Computed values

LaNi3Cu2 (space group P6/mmm) by r2SCAN => a-axis lattice constant 5.049 Å, c 3.926 Å, ρ 8.467 g/cm3, average nearest-neighbor distance 2.524 Å
face-centered cubic La by PBEsol => a-axis lattice constant 5.151 Å, ρ 6.750 g/cm3, average nearest-neighbor distance 3.642 Å, mean La–neighbor distance (12 nearest neighbors) 3.642 Å; vs measured: a = 5.3 Å (fcc, phase stable above 310 C), density 6.15 g/cm³ (fcc, 293 K)
Ga2S3 (space group No. 44) by r2SCAN => a-axis lattice constant 3.674 Å, b-axis lattice constant 11.13 Å, c 5.349 Å, ρ 3.579 g/cm3, average nearest-neighbor distance 2.249 Å; vs measured: Ga2S3 (monoclinic, Cc): density 3.7 g/cm³ (298 K)
AlHf4N4 (space group I4/m) by r2SCAN => a-axis lattice constant 6.996 Å, c 4.509 Å, ρ 11.99 g/cm3, average nearest-neighbor distance 2.158 Å, shortest Al–X distance (X in the first shell) 2.133 Å, d_max from Al to its first coordination shell 2.133 Å
MgCd4S5 (space group R3m) by r2SCAN => a-axis lattice constant 4.126 Å, c 50.53 Å, ρ 4.240 g/cm3, average nearest-neighbor distance 2.515 Å
Ti2W (space group No. 139), -1.5% biaxial strain in the (001) plane by r2SCAN => a-axis lattice constant 3.175 Å, c 9.748 Å, ρ 9.450 g/cm3, average nearest-neighbor distance 2.692 Å, shortest Ti–X distance (X in the first shell) 2.692 Å, d_max from Ti to its first coordination shell 3.388 Å
ZrVBr6 (space group No. 162), at 4.5 GPa by r2SCAN+D3(BJ) => a-axis lattice constant 6.180 Å, c 6.128 Å, ρ 5.093 g/cm3, average nearest-neighbor distance 2.571 Å, shortest Zr–X distance (X in the first shell) 2.607 Å, d_max from Zr to its first coordination shell 2.607 Å
CuBrCl (space group No. 10) by rVV10 => a-axis lattice constant 6.784 Å, b-axis lattice constant 3.436 Å, c 6.848 Å, ρ 4.183 g/cm3, average nearest-neighbor distance 2.382 Å, mean Cu–neighbor distance (4 nearest neighbors) 2.382 Å
AgHg2InTe4 (space group I-42m) by r2SCAN => a-axis lattice constant 6.544 Å, c 12.99 Å, ρ 6.768 g/cm3, average nearest-neighbor distance 2.808 Å
SbSeCl (space group No. 12), +3% biaxial strain in the (100) plane by HSE06+D3 => a-axis lattice constant 12.71 Å, b-axis lattice constant 4.061 Å, c 8.870 Å, ρ 4.461 g/cm3, average nearest-neighbor distance 2.660 Å, shortest Se–X distance (X in the first shell) 2.592 Å
Rb2CdHgSb2 (space group No. 187) by r2SCAN => a-axis lattice constant 4.859 Å, c 10.99 Å, ρ 5.376 g/cm3, average nearest-neighbor distance 3.176 Å
ZrTa2Rh9 (space group No. 164) by r2SCAN => a-axis lattice constant 5.494 Å, c 6.729 Å, ρ 13.02 g/cm3, average nearest-neighbor distance 2.720 Å
NaO (space group P63/mmc) by r2SCAN => a-axis lattice constant 3.680 Å, c 8.321 Å, ρ 2.654 g/cm3, average nearest-neighbor distance 1.963 Å, shortest O–X distance (X in the first shell) 1.548 Å, d_max from O to its first coordination shell 1.548 Å; vs measured: NaO (hexagonal, P-62m): density 2.6 g/cm³
TaWSe3S (space group No. 6) by r2SCAN+D3(BJ) => a-axis lattice constant 5.804 Å, b-axis lattice constant 3.347 Å, c 6.604 Å, ρ 8.564 g/cm3, average nearest-neighbor distance 2.489 Å, lattice angle β of the conventional cell 106.7 deg
La3Bi6SbAs2 (space group No. 12), +0.5% biaxial strain in the (010) plane by r2SCAN => a-axis lattice constant 12.65 Å, b-axis lattice constant 6.600 Å, c 8.534 Å, ρ 9.136 g/cm3, average nearest-neighbor distance 3.252 Å, shortest As–X distance (X in the first shell) 3.182 Å
PdP2 (space group No. 15), -1.6% uniaxial strain along [001] by HSE06 => a-axis lattice constant 6.909 Å, b-axis lattice constant 5.853 Å, c 5.765 Å, ρ 5.625 g/cm3, average nearest-neighbor distance 2.239 Å, shortest P–X distance (X in the first shell) 2.200 Å; vs measured: unstrained PdP2 (monoclinic, C2/c): density 5.631 g/cm³ (single crystal, X-ray density, single-crystal X-ray diffraction)
ZrSi2C3 (space group No. 44), -1.2% biaxial strain in the (100) plane by HSE06 => a-axis lattice constant 3.223 Å, b-axis lattice constant 9.789 Å, c 4.501 Å, ρ 4.290 g/cm3, average nearest-neighbor distance 1.911 Å, shortest Zr–X distance (X in the first shell) 2.137 Å
V4CrFe (space group No. 123), +1% biaxial strain in the (001) plane by r2SCAN => a-axis lattice constant 2.917 Å, c 8.742 Å, ρ 6.958 g/cm3, average nearest-neighbor distance 2.503 Å, shortest Fe–X distance (X in the first shell) 2.501 Å, d_max from Fe to its first coordination shell 2.501 Å
TiMoSi2C4 (space group No. 156), at 16 GPa by r2SCAN => a-axis lattice constant 3.093 Å, c 10.54 Å, ρ 4.716 g/cm3, average nearest-neighbor distance 1.884 Å, shortest Ti–X distance (X in the first shell) 1.928 Å, d_max from Ti to its first coordination shell 2.074 Å
BaLaPd2P2 (space group P-3m1), at 6 GPa by r2SCAN => a-axis lattice constant 4.178 Å, c 8.500 Å, ρ 7.119 g/cm3, average nearest-neighbor distance 2.672 Å, shortest Ba–X distance (X in the first shell) 3.284 Å, d_max from Ba to its first coordination shell 3.342 Å
Ba3In2O6 (space group No. 139), +2% uniaxial strain along [110] by r2SCAN => a-axis lattice constant 4.236 Å, c 21.53 Å, ρ 6.342 g/cm3, average nearest-neighbor distance 2.255 Å, shortest Ba–X distance (X in the first shell) 2.556 Å, d_max from Ba to its first coordination shell 2.788 Å; vs measured: unstrained Ba3In2O6 (I4/mmm): a = 4.187, c = 21.704 Å (diffraction)
W2CrSe4Te2 (space group No. 156) by r2SCAN+rVV10 (remark: not the ground state; doubtful) => a-axis lattice constant 3.346 Å, c 20.77 Å, ρ 8.170 g/cm3, average nearest-neighbor distance 2.557 Å, shortest Se–X distance (X in the first shell) 2.540 Å, d_max from Se to its first coordination shell 2.541 Å
β-TiBr3, at 1 GPa by r2SCAN+D3(BJ) => a-axis lattice constant 6.451 Å, c 5.860 Å, ρ 4.522 g/cm3, average nearest-neighbor distance 2.548 Å, shortest Br–X distance (X in the first shell) 2.548 Å, d_max from Br to its first coordination shell 2.548 Å; vs measured: TiBr3 (P63/mcm) at ambient pressure: a = 6.595, c = 6.095 Å (powder); TiBr3 (phase not stated) at ambient pressure: density 4.24 g/cm³ (293 K, pycnometry)
LN-type ZnTiO3, +1.5% biaxial strain in the (0001) plane by r2SCAN => a-axis lattice constant 5.159 Å, c 13.57 Å, ρ 5.135 g/cm3, average nearest-neighbor distance 1.899 Å, shortest Ti–X distance (X in the first shell) 1.866 Å, d_max from Ti to its first coordination shell 1.866 Å; vs measured: unstrained ZnTiO3 (R3c): a = 5.095, c = 13.718 Å (powder X-ray diffraction); unstrained ZnTiO3 (R-3): density 5.16 g/cm³